Ge3Si3Sn2 (No. 6) by DFT-LDA (remark: doubtful) => near-Fermi-level density of states (DOS, window half-width ≈ 0.2 eV) 0.055 states/eV per atom
RuNiSi4 (R-3m), at 9 GPa by GGA-PBEsol => near-Fermi-level density of states (DOS, window half-width ≈ 0.2 eV) 0.323 states/eV per atom
L12 Ir3Pa, +2.4% biaxial strain in the (001) plane, other dimensions held by r2SCAN+SOC => near-Fermi-level density of states (DOS, window half-width ≈ 0.2 eV) 0.463 states/eV per atom, ⟨vF⟩ 5.868 10⁵ m/s, E_strain 35.19 meV atom⁻¹, average in-plane normal stress (+ tensile, − compressive) 13.16 GPa
Ge4Si3C (P3m1) by optB88-vdW => near-Fermi-level density of states (DOS, window half-width ≈ 0.2 eV) 0.079 states/eV per atom
N5Ti4Zr (No. 87), +2% biaxial strain in the (001) plane, other dimensions held by r²SCAN => near-Fermi-level density of states (DOS, window half-width ≈ 0.2 eV) 0.450 states/eV per atom, E_strain 16.04 meV atom⁻¹, average in-plane normal stress (+ tensile, − compressive) 12.31 GPa
CaO6Ru2Sr (No. 121), at 12 GPa by DFT-LDA => near-Fermi-level density of states (DOS, window half-width ≈ 0.2 eV) 0.787 states/eV per atom, spin polarization near the Fermi level -11.46 %, max. atomic spin moment ms 0.583 μB
LaMnSi2 (No. 63) by SCAN => near-Fermi-level density of states (DOS, window half-width ≈ 0.2 eV) 0.284 states/eV per atom, spin polarization near the Fermi level -9.70 %, max. atomic spin moment ms 2.231 μB; vs experimental value: ordered moment = 2.07 μB (for Mn, give or take 0.19, at 2 K, by neutron diffraction, on a powder)
Ag3Sn (No. 187) by WC => near-Fermi-level density of states (DOS, window half-width ≈ 0.2 eV) 0.270 states/eV per atom, ⟨vF⟩ 12.34 10⁵ m/s
As2Ga2InN (No. 156) by r²SCAN => near-Fermi-level density of states (DOS, window half-width ≈ 0.2 eV) 0.113 states/eV per atom
S2Se2TaW, sheet, +1.6% uniaxial strain in its plane, at right angles to a shortest lattice vector, other dimensions held by GGA-PBE => near-Fermi-level density of states (DOS, window half-width ≈ 0.2 eV) 0.431 states/eV per atom, E_strain 2.877 meV atom⁻¹, uniaxial stress (tension positive) 1.861 N/m
Au (gold) by SCAN => near-Fermi-level density of states (DOS, window half-width ≈ 0.2 eV) 0.275 states/eV per atom, ⟨vF⟩ 13.95 10⁵ m/s
C3NbTa2 (No. 139) by DFT-LDA => near-Fermi-level density of states (DOS, window half-width ≈ 0.2 eV) 0.289 states/eV per atom
AuCoCu2Sn4 (No. 156) by WC => near-Fermi-level density of states (DOS, window half-width ≈ 0.2 eV) 0.442 states/eV per atom
SnTe4W (No. 156) by rev-vdW-DF2 => near-Fermi-level density of states (DOS, window half-width ≈ 0.2 eV) 0.646 states/eV per atom
SiSn (No. 194) by GGA-PBEsol => near-Fermi-level density of states (DOS, window half-width ≈ 0.2 eV) 0.517 states/eV per atom, ⟨vF⟩ 10.60 10⁵ m/s, Voigt–Reuss–Hill shear modulus 25.15 GPa, Young's modulus (Voigt–Reuss–Hill average) 67.35 GPa, second-order elastic constant C11 86.73 GPa, second-order elastic constant C12 50.18 GPa
Ba2BiO6Ta (No. 123), on the lattice of Sr2BiTaO6 by TPSS (remark: doubtful) => near-Fermi-level density of states (DOS, window half-width ≈ 0.2 eV) 0.107 states/eV per atom
FeS (iron monosulfide), sheet, -0.75% uniaxial strain in its plane, at right angles to a shortest lattice vector by r²SCAN => near-Fermi-level density of states (DOS, window half-width ≈ 0.2 eV) 0.455 states/eV per atom
η-Cu2In (P63/mmc) by optB88-vdW => near-Fermi-level density of states (DOS, window half-width ≈ 0.2 eV) 0.202 states/eV per atom
Ni6GeSi (P4/mmm), +2% uniaxial strain along [001], other dimensions held by GGA-PBE (remark: doubtful) => near-Fermi-level density of states (DOS, window half-width ≈ 0.2 eV) 0.499 states/eV per atom
PdSe (palladium monoselenide) (No. 216) by SCAN => near-Fermi-level density of states (DOS, window half-width ≈ 0.2 eV) 0.871 states/eV per atom, ⟨vF⟩ 6.471 10⁵ m/s
MoNbS3Se (No. 156) by DFT-LDA => near-Fermi-level density of states (DOS, window half-width ≈ 0.2 eV) 0.462 states/eV per atom
NiPZr2 (No. 11) by r²SCAN => near-Fermi-level density of states (DOS, window half-width ≈ 0.2 eV) 0.640 states/eV per atom
MoS4Ti (No. 8) by r2SCAN+D3(BJ) => near-Fermi-level density of states (DOS, window half-width ≈ 0.2 eV) 0.547 states/eV per atom
Pt2Pd2GeSi (Pmmm) by PBE+SOC => near-Fermi-level density of states (DOS, window half-width ≈ 0.2 eV) 0.315 states/eV per atom
Si4TaTi2V (No. 25) by revPBE => near-Fermi-level density of states (DOS, window half-width ≈ 0.2 eV) 0.611 states/eV per atom
Ag4Au (No. 68) by LAK => near-Fermi-level density of states (DOS, window half-width ≈ 0.2 eV) 0.238 states/eV per atom
RuZrCrN3 (I4mm), on the lattice of HfZrCrN3 by GGA-PBE (remark: doubtful) => near-Fermi-level density of states (DOS, window half-width ≈ 0.2 eV) 0.530 states/eV per atom
RuCoPdSi6 (I4mm) by GGA-PBEsol => near-Fermi-level density of states (DOS, window half-width ≈ 0.2 eV) 0.412 states/eV per atom
B2LuRu3 (No. 191), -1.5% biaxial strain in the (0001) plane by rSCAN => near-Fermi-level density of states (DOS, window half-width ≈ 0.2 eV) 0.585 states/eV per atom
HgTe (mercury(II) telluride) (No. 194) by GGA-PBE => near-Fermi-level density of states (DOS, window half-width ≈ 0.2 eV) 0.443 states/eV per atom, ⟨vF⟩ 7.063 10⁵ m/s
Cs2F6MnNa (No. 225) by GGA-PBE => near-Fermi-level density of states (DOS, window half-width ≈ 0.2 eV) 0.495 states/eV per atom, spin polarization near the Fermi level 100 %, max. atomic spin moment ms 3.655 μB
BiSe4V (No. 156) by PBE+D3(BJ) => near-Fermi-level density of states (DOS, window half-width ≈ 0.2 eV) 0.777 states/eV per atom, spin polarization near the Fermi level 41.95 %, max. atomic spin moment ms 1.331 μB